Simulation summary

Calculations on orthorhombic copper germanide with r2SCAN meta-GGA yield a theoretical density of 8.84 g/cm³, a decomposition energy (negative if stable) of 15 meV per atom, a cohesive energy Ec of 3.88 eV per atom and a density of states at the Fermi level of 0.26 per eV per atom.
Calculations on orthorhombic beryllium hydroxide [Aea2, no. 41] with r²SCAN+rVV10 yield a volume per atom of 6.5 Å^3/atom. Measurements on Be(OH)2 (P212121) find a volume of 7.36 Å³/atom (5 K, diffraction).